Computed values

formula & space group & method & ΔEf [eV atom⁻¹] & expt. \\
\hline
AcCu2Al & R-3m & r²SCAN & -0.32 & - \\
LiZr₃Ir₄ & I4/mmm & r²SCAN & -0.81 & - \\
Ca₅Al₂Si₂N₈ & Pbcn & r²SCAN & -1.43 & - \\
FrCmTe₂ & P6₃/mmc & r2SCAN+rVV10 & -1.54 & - \\
ZnFeTi(PO₄)₃ & R3c & r2SCAN+U & -2.47 & - \\
KPdPaTe3 & Cmcm & r2SCAN+rVV10 & -1.04 & - \\
PdPt₄Zn₅ & P4/mmm & r²SCAN & -0.63 & - \\
Hf₃CuSi₃ & C2/m & r²SCAN & -0.76 & - \\
Fe6NiGa2 & Immm & r²SCAN & -0.06 & - \\
Sr₆N₃HI₂ & P3̄m1 & r2SCAN+rVV10 & -1.16 & - \\
Ba5Si3 & P4/ncc & r²SCAN & -0.46 & formation enthalpy = -339 kJ/mol (give or take 0.054, by Knudsen effusion) \\
Sr₂PdAs₂ & C2/m & r2SCAN+rVV10 & -1.12 & - \\
Cu₂NiAlS₄ & C2 & r²SCAN & -0.65 & - \\
Ag₆Zn₅ & C2/m & r²SCAN & 0.01 & - \\
C₁₄H₁₉NO & P2₁ & r2SCAN+rVV10 & -0.15 & - \\
HfFe₃B₂ & P6/mmm & r²SCAN & -0.32 & - \\
Rb₃InSe₃ & C2/m & r2SCAN+rVV10 & -1.25 & - \\
AgMnSe₂ & P3̄m1 & r²SCAN & -0.51 & - \\
YbPu(BO₃)₂ & R3̄ & r2SCAN+U & -3.22 & - \\
La₂Ag₅Al₅ & Pmmm & r²SCAN & -0.39 & - \\
C₁₆H₁₅ClN₂O & P1̄ & r2SCAN+rVV10 & -0.09 & - \\
HfCuSi & I4/mmm & r²SCAN & -0.64 & - \\
PbWO₄-III & - & r²SCAN & -2.06 & PbWO4 (tetragonal, I41/a): formation enthalpy = -1121 kJ/mol, or -1.936 eV/atom \\
MnP₃O₉ & Cc & r2SCAN+U & -2.33 & - \\
YCrOTe2 & C2/m & r²SCAN & -1.74 & - \\
cubic perovskite BaPbO₃ & - & r²SCAN & -1.90 & - \\
Na₃Pb₂NbSe₆ & C2/m & r2SCAN+rVV10 & -0.98 & - \\
Y₅Se₇ & C2/m & r2SCAN+rVV10 & -2.18 & - \\
Y₁₀In₃Bi₃ & P6̄2m & r²SCAN & -0.74 & - \\
SrAuZn₂Ga & I4mm & r²SCAN & -0.49 & - \\
Cs₃CoO₃ & Cmcm & r2SCAN+U+rVV10 & -1.42 & - \\
Zr₃PtO & Cmcm & r²SCAN & -1.69 & - \\